Simulation summary

At the HSE06 level, AgPtO3 [Cmmm] shows a magnetization M of 0.00 μB per atom.
At the r2SCAN level, MgNiCu4H4 [Cmmm] shows a mass density of 6.83 g/cc, a crystal binding energy relative to isolated atoms of 3.04 eV per atom and a total density of states (TDOS) at E_F of 0.176 per eV per atom.
At the r2SCAN level, Li3TlP [P-3m1] shows a mass density of 4.55 g/cc, a decomposition energy (negative if stable) of 111 meV per atom, a crystal binding energy relative to isolated atoms of 2.57 eV per atom and a total density of states (TDOS) at E_F of 0.23 per eV per atom.
At the HSE06 level, (HF)4(ClF) [P21] shows a calculated band gap of 4.28 eV.
According to PBEsol, with HSE06's band energies, KNbSe2 [P63/mmc] has a percentage of n-type resistivity due to acoustic-phonon scattering, rounded to the nearest 5% of 5 % and an in-plane (basal) mobility of electrons in a uniaxial crystal of 41 cm²/Vs.
According to r2SCAN, C14 YOs2 has a flat-surface solar absorptance of 37 %, a negative of the ratio of the real to the imaginary part of the permittivity at 250 nm of 0.36, a reflectance at 250 nm of 53 % and a polarization contrast in reflectance at 250 nm of 1 points.
As measured, Na5NbO5 (C2/c) has a volume of 13.87 Å³/atom (diffraction). According to r2SCAN, Na5NbO5 [C2/c] has an average volume per atom of 13.9 Å^3/atom.
At the r2SCAN level, Sc2ZrN3 [P4/nmm] shows a formation energy from the elements of -2.13 eV per atom.
At the HSE06 level, LuOCl [P4/nmm] shows a calculated band gap of 6.48 eV.
According to PBEsol, Lu2IrPd [Fm-3m] has an electron-phonon resistivity ρ_e-ph at 300 K in the lowest-resistivity direction (SOC included) of 6.74 μΩ-cm, a ρ_max/ρ_min over crystal directions (SOC included) of 1, an electrical resistivity due to phonon scattering at 77 K in the Ziman approximation, with spin-orbit interaction of 1.38 μΩ-cm, a relative temperature coefficient of the electron-phonon resistivity, d(ln ρ)/dT, at 300 K with spin-orbit coupling (SOC) of 0.34 % per K, a Drude electron collision time at 300 K with spin-orbit effects included of 23.2 fs and a Drude plasma frequency ω_p from PBEsol with SOC of 5.60 eV.
According to r2SCAN, NaPt [P63/mmc] has a mass density of 10.97 g/cc, a decomposition energy (negative if stable) of 99 meV per atom, a crystal binding energy relative to isolated atoms of 3.61 eV per atom and a total density of states (TDOS) at E_F of 0.33 per eV per atom.
At the r2SCAN+rVV10 level, alpha-CsCl [Pm-3m] shows a magnetization M of 0.00 μB per atom.
At the r2SCAN level, Ba2Ge2TeO9 [I222] shows a magnetization M of 0.00 μB per atom.
According to Boltzmann equation in r2SCAN, CaLa2SnO6 [P21/c] (temperature: 300) has an isotropic average of the lattice thermal conductivity at 300 K at the r2SCAN level of 3.07 W m-1 K-1, a lowest principal lattice thermal conductivity at 300 K from the phonon Boltzmann equation with r2SCAN force constants of 2.90 W m-1 K-1, a κ_L,max/κ_L,min at 300 K (r2SCAN, BTE) of 1.16, an average relative linewidth ⟨Γ/ω⟩ at 300 K from the r2SCAN phonon Boltzmann equation of 3.2 % and a fraction of the phonon thermal conductivity carried by interband tunneling at 300 K (r2SCAN BTE) of 13 %.
Measurements on Ca2Sn (PbCl2 type, Pnma) find a band gap of 0.9 eV. At the r2SCAN+rVV10 level, Ca2Sn [P63/mmc] shows a calculated band gap of 0.00 eV.
According to phonons at Γ and the response to a field (r2SCAN+rVV10), MgZnTe2 [I-42d] (temperature: 300, carriers: electrons, doping: 19) has a total (electronic + ionic) dielectric constant passed to AMSET of 8.7 and an effective phonon energy for polar optical scattering of 29 meV.
According to r2SCAN, CaZrN2 [R-3m] has a mass density of 4.98 g/cc and a crystal binding energy relative to isolated atoms of 6.10 eV per atom.
According to optB86b-vdW, Zr2HCl2 [C2/m] has a mass density of 4.71 g/cc, a decomposition energy (negative if stable) of 20 meV per atom and a total density of states (TDOS) at E_F of 0.32 per eV per atom.
At the HSE06 level, BaPbZr2O6 [Amm2] shows a calculated smallest direct gap of 5.15 eV, a mass density of 7.05 g/cc and a decomposition energy (negative if stable) of 31 meV per atom.
At the r2SCAN+rVV10 level, PoTe [Fm-3m] shows a total density of states (TDOS) at E_F of 0.551 per eV per atom.
According to r2SCAN+rVV10, In2ZrCl6 [P-31m] has a mass density of 3.10 g/cc, a decomposition energy (negative if stable) of 61 meV per atom and a crystal binding energy relative to isolated atoms of 3.76 eV per atom.
At the r2SCAN+rVV10 level, Ge2P2S6 [Pc] shows a formation energy from the elements of -0.29 eV per atom.
At the r2SCAN level, gamma-BaP2O6 shows an optical permittivity ε_opt of 2.69.
At the PBEsol level, GeB5O7F3 [Cc] shows a magnetization M of 0.00 μB per atom.